{"compound": "cubic Ba2NiS6W", "space_group": "Fm-3m", "method": "PBEsol", "cell volume per atom [Å^3/atom]": 20.6}
{"compound": "tetragonal Cd4La", "space_group": "I4/mmm", "method": "PET-OMAD-S (machine-learned potential)", "remark": "without LO-TO splitting", "highest phonon wavenumber at q = 0 (without LO–TO splitting) [1/cm]": 170}
{"compound": "rhombohedral Ge2SiSn", "space_group": "R3m", "system": "biaxial ε_∥ = +3%, (0001) plane", "method": "PBEsol", "N(E) within ~0.2 eV of E_F [states/eV per atom]": 0.067, "strain energy per atom [meV per atom]": 18.62, "average in-plane normal stress (+ tensile, − compressive) [GPa]": 3.778}
{"compound": "cubic As", "space_group": "Pm-3m", "method": "PBE+D3(BJ)", "Fermi-surface average of v_F [10⁵ m/s]": 16.75}
{"compound": "zinc-blende GeSi", "method": "PBE", "remark": "without LO-TO splitting", "highest phonon wavenumber at q = 0 (without LO–TO splitting) [1/cm]": 397, "lab value": "Si0.5Ge0.5 (diamond-type random alloy, Fd-3m): highest zone-centre phonon = 490 cm⁻¹ (film, 300 K, Raman scattering)"}
{"compound": "tetragonal HfO6Pb2Sn", "space_group": "P4/mmm", "method": "PBEsol", "elastic constant C33 [GPa]": 329.2, "elastic constant C44 [GPa]": 75.81}
{"compound": "IrPtAl2", "space_group": "P4/mmm", "method": "PBE", "cell volume per atom [Å^3/atom]": 14.3}
{"compound": "monoclinic HfO8SrTa2", "space_group": "Cm", "system": "biaxial ε_∥ = +1.5%, (001) plane", "method": "PBEsol", "cell volume per atom [Å^3/atom]": 13.9}
{"compound": "trigonal CGe2", "space_group": "P3m1", "system": "with the lattice vectors of Si2C", "method": "LDA", "computed band gap [eV]": 0.00}
{"compound": "monoclinic LiNaNbO6Ta", "space_group": "C2", "system": "uniaxial strain ε = -1% along [001]", "method": "PBE", "cell length a [Å]": 5.178, "b lattice parameter [Å]": 9.755, "unit-cell edge length c [Å]": 5.320, "ρ [g/cc]": 5.006, "nearest-neighbor distance averaged over all atoms [Å]": 2.002, "shortest Ta–X distance (X in the first shell) [Å]": 1.961}
{"compound": "ice VIII (H2O)", "space_group": "I4_1/amd", "system": "biaxial ε_∥ = +1%, (001) plane", "method": "PBE+D3(BJ)", "minimum optical phonon frequency ω_min at the Γ point (imaginary modes negative) [1/cm]": 182.1, "average high-frequency dielectric constant": 2.426, "lab value": "unstrained H2O (ice, P63/mmc): electronic permittivity = 1.72 (optical value)"}
{"compound": "Au4SnSb", "space_group": "R3", "method": "PET-MAD-S 1.6 (machine-learned potential)", "cell volume per atom [Å^3/atom]": 20.6}